{"compound": "MnP-type platinum silicide", "method": "WC", "density of electronic states g(E) within roughly 0.4 eV on either side of the Fermi level [states/eV per atom]": 0.247}
{"compound": "hafnium zirconium selenide (HfZrSe4)", "space_group": "I-4m2", "system": "(100) facet, 7.9 Å thick film", "method": "DFT (PBE)", "remark": "doubtful: the cell's symmetry or starting geometry may have kept it from a lower structure", "VBM depth below vacuum [eV]": 5.38}
{"compound": "hafnium tin sulfide (HfSnS4)", "space_group": "P3m1", "system": "V_Sn (q = 0) defect, simulation box of 24 atoms", "method": "PBE0", "theoretical largest energy gap near the Fermi level [eV]": 2.365, "theoretical HOMO-LUMO energy gap ΔE_HL [eV]": 2.365}
{"compound": "Rb2KB2Ta3O12", "space_group": "Amm2", "method": "DFT (PBEsol)", "cell volume per atom [A^3/atom]": 13.3}
{"compound": "Al2SeS", "system": "As_Se defect in a sheet, 1 out of 9", "method": "DFT (PBEsol)", "lattice parameter a [Å]": 3.643, "vertical height h between the lowest and highest atoms [Å]": 4.908, "average distance from the impurity site to the 3 nearest atoms [Å]": 2.386, "ΔA_atom/A_atom [%]": 0.803}
{"compound": "NaLi3InVO6", "space_group": "P1", "method": "PBE+U", "remark": "doubtful", "CBM effective mass [m_0]": 4.52}
{"compound": "w-aluminum nitride", "measured": "formation enthalpy = -318 kJ/mol (298.15 K)", "method": "PET-MAD-S 1.6 (machine-learned potential)", "formation energy from the elements [eV atom⁻¹]": -1.65}
{"compound": "Na-Cd-Ga compound NaCd2Ga", "space_group": "F-43m", "method": "PBE+D3+SOC", "theoretical E_g [eV]": 0.00}
{"compound": "nickel monoaluminide", "space_group": "Cmmm", "system": "Pd_Ni defect, -2% equibiaxial strain parallel to (110), Pd doping level 25%", "method": "DFT (PBE)", "lattice parameter a [Å]": 4.010, "cell parameter along the b axis [Å]": 4.283, "unit-cell parameter c [Å]": 2.836, "average distance from the impurity site to the 8 nearest atoms [Å]": 2.512, "relative change in volume per atom [%]": 3.505}
{"compound": "WSeTe", "system": "Se_Te (q = 0) defect in a sheet, 36-atom simulation cell, biaxially strained in-plane by +1.2%", "method": "HSE06@PBE", "remark": "doubtful", "electron affinity χ [eV]": 3.59}
{"compound": "TaSe2", "system": "Bi substituting for Se in a sheet, 1 in 24", "method": "revPBE", "remark": "doubtful: it includes the strain energy of another functional's geometry", "substitution energy [eV]": 1.85}
{"compound": "NbW3Se2S2Te4", "space_group": "Pm", "method": "DFT-LDA", "remark": "doubtful: the average over energy may be far from the value at the Fermi level itself, and can even change the other way", "density of electronic states g(E) within roughly 0.4 eV on either side of the Fermi level [states/eV per atom]": 0.312}
{"compound": "(11-20)-oriented 2H-indium arsenide surface", "system": "10.7 Å thick film", "measured": "InAs (wurtzite, P63mc): band gap = 0.48 eV (nanostructure, 10 K, polarized photocurrent spectroscopy)", "method": "DFT (PBEsol)", "theoretical E_g [eV]": 0.82}
{"compound": "cesium tetrabromoaluminate", "space_group": "Pnma", "system": "V_Br (q = 0) defect (site 2 of 3), 24-atom supercell, referenced to the pure elements", "method": "PET-OMat-S (machine-learned potential)", "formation energy [eV]": 3.26}
{"compound": "BaSrZnAs2", "space_group": "P3m1", "system": "(11-20) surface, 8.7 Å film", "method": "DFT (PBEsol)", "VBM depth below vacuum [eV]": 3.72}
{"compound": "(10-11)-oriented hexagonal GST124 surface", "system": "11.2 Å thick film", "method": "DFT (PBE)", "mean nearest-neighbour (NN) spacing [Å]": 2.880, "z_max − z_min of the slab's atomic positions [Å]": 11.56, "minimum atomic pair distance r_min [Å]": 2.719}
{"compound": "Sn3GeSe8", "space_group": "P-3m1", "system": "2D slab, 2-layer", "method": "HSE03", "electron affinity χ [eV]": 5.50}
{"compound": "tungsten molybdenum selenide (WMoSe4)", "space_group": "Pmma", "system": "2D slab, 1L", "measured": "Mo0.5W0.5Se2 (monolayer, P63/mmc): optical gap = 1.65 eV (monolayer, 12 K, photoluminescence)", "method": "HSEsol", "remark": "doubtful: the step to a band edge, which was taken from another method's bands, may not hold here", "theoretical E_g [eV]": 2.10}
{"compound": "PdNiGeSi", "space_group": "Pmc21", "system": "(010) surface, 5.9 Å film", "method": "DFT (PBE)", "density of electronic states g(E) within roughly 0.2 eV on either side of the Fermi level [states/eV per atom]": 0.504}
{"compound": "W-Mn compound WMn", "space_group": "Cmm2", "system": "(010) facet, 8.5 Å thick film", "method": "DFT (PBEsol)", "vacuum work function [eV]": 4.88}
{"compound": "Ta6CN5", "space_group": "Amm2", "method": "DFT (PBE)", "lowest ω_opt(Γ) (< 0 if imaginary) [cm⁻¹]": 135.9}
{"compound": "TiSi", "system": "(100) film, about 7 Å thick, with Hf for the outermost Ti", "method": "PW91", "density of electronic states g(E) within roughly 0.2 eV on either side of the Fermi level [states/eV per atom]": 0.573}
{"compound": "In2GaPAs2", "space_group": "Cm", "method": "DFT (PBEsol)", "cell volume per atom [A^3/atom]": 25.3}
{"compound": "Sn2GeS2Se4", "space_group": "Cm", "method": "HSE06@PBE", "theoretical lowest direct bandgap [eV]": 1.044}
{"compound": "Nb-Co-Sn compound NbCoSn", "space_group": "I-4m2", "system": "Fe_Co defect, -1.5% biaxial strain in the (001) plane, 1/8 doping", "method": "DFT (PBEsol)", "largest local magnetic moment (spin contribution) [μB]": 0.600}
{"compound": "silica", "system": "(001) slab, thickness ~8 Å, Hf replacing the outermost Si atoms", "method": "r2SCAN meta-GGA", "theoretical E_g [eV]": 1.46}
{"compound": "Hg2SeTe", "space_group": "R3m", "method": "PBEsol+D3(BJ)", "theoretical HOMO-LUMO energy gap ΔE_HL [eV]": 0.000}
{"compound": "Ni2Si", "space_group": "Fm-3m", "method": "DFT (PBE)", "lattice parameter a [Å]": 5.319}
{"compound": "gallium aluminum nitride (GaAlN2)", "space_group": "Pmn2_1", "system": "(100) facet, 6.3 Å thick film", "method": "HSE06@PBE", "theoretical E_g [eV]": 3.60}
{"compound": "tungsten molybdenum silicide (WMoSi4)", "space_group": "C2/m", "system": "(100) facet, 15.6 Å thick film", "method": "DFT (PBEsol)", "remark": "doubtful: it includes the strain energy of another functional's geometry", "surface energy [J/m^2]": 2.76}
{"compound": "(111)-oriented silicon-I surface", "system": "film thickness: 15.8 Å, termination: H", "method": "TPSS", "VBM depth below vacuum [eV]": 4.82}
{"compound": "(010)-oriented Ni2PI surface", "space_group": "Cm", "system": "3.7 Å thick film", "method": "DFT-LDA", "density of electronic states g(E) within roughly 0.2 eV on either side of the Fermi level [states/eV per atom]": 0.443}